First-principles data

compound, space group, system, theory, volume [Å³ per atom], experimental value
ScInN2, "R-3m, No. 166", -, PET-MAD-S 1.6 (machine-learned potential), 11.9, -
SrAg2Cu, "R3m, No. 160", -, r2SCAN, 23.4, -
molybdenum mononitride, "P63/mmc, No. 194", -, r2SCAN, 10.0, MoN (P63mc): volume = 10.01 Å³/atom (diffraction)
ZrSHCl, R3m, -1.2% uniaxial strain along [1-100], HSE06+D3(BJ), 15.9, -
Hf2GaC, "P63/mmc, No. 194", -, r2SCAN-L, 16.2, -
GaAlB3N5, "R3m, No. 160", (0001) in-plane biaxial strain of +0.75%, SevenNet-l3i5 (machine-learned potential), 8.0, -
VFeCoGe, "F-43m, No. 216", -, PBEsol, 11.4, -
Ba3Sr3SSe3Te2, "Cm, No. 8", -, PBEsol, 33.9, -